| Crystal | Symmetry | Theory | Theoretical band gap [eV] | lab value |
|---|---|---|---|---|
| Fe$_{6}$TeO$_{12}$ | R$\bar{3}$, rhombohedral | DFT-HSE06 | 3.07 | - |
| SnCdLiNaS$_{4}$ | Pc, monoclinic | r2SCAN+rVV10 | 2.62 | - |
| PdSe$_{2}$O$_{7}$ | I4/m, tetragonal | vdW-DF-cx | 0.48 | - |
| MnTi$_{6}$Ge | R3m, rhombohedral | DFT-r2SCAN | 0.00 | - |
| gamma-indium(III) selenide | - | G0W0 with spin-orbit coupling | 2.24 | band gap 1.81 eV (γ) |
| Hf2S5 | P21/m | r2SCAN+rVV10 | 1.31 | - |
| CTeO$_{5}$ | P2$_{1}$/c, monoclinic | r2SCAN+rVV10 | 3.34 | - |
| half-Heusler MgNiSb | F-43m | DFT-r2SCAN | 0.00 | - |
| sodium gallium hydride | P2$_{1}$/c, monoclinic | DFT-HSE06 | 2.83 | - |
| CuBS2 | P-4m2 | DFT-HSE06 | 1.70 | CuBS2 (I-42d): optical gap 3.61 eV (at an unstated temperature, by diffuse reflectance, on a powder) |
| Re$_{2}$Ba$_{3}$O$_{9}$ | C2, monoclinic | DFT-HSE06 | 1.54 | - |
| Re(NH$_{3}$)$_{2}$O(OH)$_{2}$·2H$_{2}$O | C2, monoclinic | HSE06+D3 | 2.06 | - |